Calculated properties

| crystal | space group | system | method | remark | result | measured |
|---|---|---|---|---|---|---|
| SnSi3C2Ge2 | #156 | - | PET-MAD-S 1.6 (machine-learned potential) | - | shear modulus (Hill average) 58.42 GPa; Young's modulus (Hill average) 147.8 GPa; elastic constant C11 179.8 GPa; elastic constant C12 64.26 GPa; elastic constant C13 52.44 GPa; elastic constant C33 253.8 GPa | - |
| KNaGeAs2 | #46 | biaxially strained by -1.5% in the (001) plane | WC | - | volume 27.7 Å³/atom | - |
| PdMn | #123 | lattice fixed to that of NiMn | DFT (PBE) | - | mean distance to the nearest neighbour 2.529 Å; mean distance from the Pd site to its 8 nearest neighbours 2.529 Å | - |
| HfO2 | #12 | - | DFT (PBEsol) | doubtful: it includes the strain energy of another functional's geometry | formation energy -3.57 eV/atom | HfO2 (phase not stated): formation enthalpy = -273.6 kcal/mol (298.15 K, combustion calorimetry) |
| rocksalt HfN | #225 | - | WC | - | density of states within about 0.2 eV of the Fermi level 0.311 states/eV per atom; mean Fermi velocity 10.72 10⁵ m/s | - |
| defect chalcopyrite ZnGa2S4 | I-4 | - | DFT (PBEsol) | - | formation energy -0.75 eV/atom | - |
| ErGa3 | #221 | P = 10 GPa | MACE-MPA-0 (machine-learned potential) | - | volume 17.3 Å³/atom | ErGa3 (Pm-3m) at ambient pressure: volume = 18.67 Å³/atom (diffraction) |
| TaNb4N5 | Amm2 | - | DFT (r2SCAN) | - | formation energy -1.38 eV/atom | - |
| zincblende SiGe | #216 | - | GW (G0W0@PBE) | - | theoretical band gap 0.99 eV | Si0.5Ge0.5 (alloy, amorphous): optical gap = 1.43 eV (film, hydrogenated a-Si,Ge:H, about 50 at.% Ge, magnetron sputtered, Tauc plot) |
| RuRhCo2 | #156 | - | DFT (PBE) | - | density of states within about 0.2 eV of the Fermi level 1.040 states/eV per atom; mean Fermi velocity 3.664 10⁵ m/s; spin polarisation near the Fermi level -10.55 %; largest spin moment on one atom 1.770 μB | - |
| Ga4TeSe2S | #156 | - | PET-MAD-S 1.6+D3(BJ) (machine-learned potential) | - | bulk modulus 34 GPa | - |
| PdPtNi2 | #65 | - | DFT (PBEsol) | - | net magnetic moment 0.51 μB/atom | - |